Computed values

[r²SCAN+rVV10] Hf3ZrO8 (space group Pm), P substituting for O (site 2 of 8), 1 in 16: calculated widest gap near the Fermi level = 1.002 eV, calculated gap between filled and empty levels = 0.889 eV
[HSE] CsCu5Se3 (space group Pmma, #51): calculated band gap = 1.03 eV; vs measured: band gap 1.4 eV (optical absorption)
[HSE] PdCo3SiGe3 (space group Cm), Pt substituting for Pd, 1 in 4 (remark: doubtful: it includes the strain energy of another functional's geometry): substitution energy = -0.15 eV
[r²SCAN] Hf3Ge2 (space group P4/mbm, #127), magnesium at the hafnium position (4-fold site), 1 out of 18: lattice constant a = 7.099 Å, lattice constant c = 3.717 Å, mean distance from the doped site to its 4 nearest neighbours = 2.790 Å, change in volume per atom = -0.058 %